YPd2Si2 (I4/mmm): calculated and measured properties

Lattice constant a. Calculations give 4.149 Å with GGA-PBE, 4.131 Å with r²SCAN and 4.094 Å with GGA-PBEsol. Measurements give 4.128 Å (powder, X-ray diffraction).

Band gap. Calculations give 0.00 eV with vdW-DF-cx, 0.00 eV with MS-PBEl, 0.00 eV with SCAN, 0.00 eV with BLYP, 0.00 eV with HSE, 0.00 eV with r²SCAN, 0.00 eV with GGA-PBE, 0.00 eV with GGA-PBEsol, 0.00 eV with DFT-LDA, 0.00 eV with WC, 0.00 eV with vdW-DF2, 0.00 eV with PBEsol+SOC, 0.00 eV with r2SCAN+SOC and 0.00 eV with LDA+SOC. Experiment gives 0 eV (a metal, no gap).

Superconducting temperature. Calculations give 0.3 K with anisotropic Eliashberg theory in r2SCAN, 0.2 K with isotropic Eliashberg theory in r2SCAN, 0.22 K with r2SCAN, by Allen and Dynes formula, 0.19 K with r²SCAN and 0.22 K with r2SCAN, by McMillan's formula. Experiment gives 0.46 K.

Lattice constant c. Calculations give 9.941 Å with r²SCAN, 9.995 Å with GGA-PBE and 9.916 Å with GGA-PBEsol. In the lab it is 9.857 Å (powder, X-ray diffraction).